Calculated properties

According to r2SCAN+D3(BJ), ordered Hf₀.₇₅Ti₀.₂₅O₂ (C2/m, monoclinic) ((001)-plane biaxial strain: -2.4%) has a lowest q = 0 optical phonon frequency ν_opt (minus sign if imaginary) of 74.89 1/cm, a mean high-frequency relative permittivity of 4.940 and a long-wavelength index of refraction (isotropic average) of 2.223.

At the PET-MAD-S 1.6 (machine-learned potential) level, alpha-PbO₂ (Pbcn, orthorhombic) (shear strain of +2.4% between the [001] and [100] directions) (remark: without LO-TO splitting) shows a highest optical phonon frequency at Γ of 621 1/cm. As measured, unstrained PbO2 (P42/mnm) has a highest zone-centre phonon of 653 cm⁻¹ (Raman).

According to MACE-MPA-0 (machine-learned potential), ordered Ta₀.₅Nb₁.₅CSe₂ (Cm, monoclinic) (remark: doubtful: it includes the strain energy of another functional's geometry) has a ΔE_mix vs. R3̄m Nb₂CSe₂ and R3̄m Ta₂CSe₂ of -4.032 meV atom⁻¹.

At the DFT (PBEsol) level, Rb3K3OS2 (Fmm2) shows a lowest q = 0 optical phonon frequency ν_opt (minus sign if imaginary) of -48.78 1/cm, a mean high-frequency relative permittivity of 4.023 and a long-wavelength index of refraction (isotropic average) of 2.006.

At the r2SCAN meta-GGA level, In₂Al₂PN₃ (P3m1, trigonal) shows a DOS near EF (about ±0.2 eV) of 0.052 states/eV per atom.

At the OFR2 level, Hf2CrIn (P4/mmm) (+2.4% uniaxial strain along [100]) shows a volume per atom of 18.6 Å^3/atom.

According to r2SCAN+D3(BJ)-ATM+SOC, CaPtN (P4/mmm, tetragonal) has a DOS near EF (about ±0.2 eV) of 0.328 states/eV per atom, a mean Fermi speed of 7.589 10⁵ m/s, a direction-averaged Drude plasma frequency of 5.628 eV, an in-plane Drude plasma frequency of 1.535 eV, an unscreened plasma frequency along c of 9.502 eV and a product of resistivity and electron mean free path, averaged over directions of 12.17 10⁻¹⁶ Ω m².

According to r2SCAN meta-GGA, KAlSiO₄ (I4̄, tetragonal) has an electron effective mass of 0.51 mₑ.

According to HSE06 hybrid DFT, ordered PbS₀.₇₅Se₀.₂₅ (R3m, rhombohedral) (remark: doubtful: the cells may differ in a second way, such as a distortion that only some of them made, so their differences needn't come from the stated change) has a calculated lowest direct band-gap energy E_dir of 2.464 eV.

At the r2SCAN meta-GGA level, Rb2KTlCl4 (P2/m) shows an enthalpy of formation of -1.96 eV per atom.

According to r2SCAN meta-GGA, HfZrCO (P4/mmm, tetragonal) has a DOS near EF (about ±0.2 eV) of 0.345 states/eV per atom, a mean Fermi speed of 7.805 10⁵ m/s, a GH of 135.4 GPa, an E_Hill of 342.1 GPa, an elastic stiffness c11 of 387.4 GPa and an elastic stiffness c12 of 221.3 GPa.

At the r2SCAN meta-GGA level, ordered La₃Tl₂Al₀.₅Ga₀.₅ (C2/m, monoclinic) shows a volume per atom of 30.2 Å^3/atom.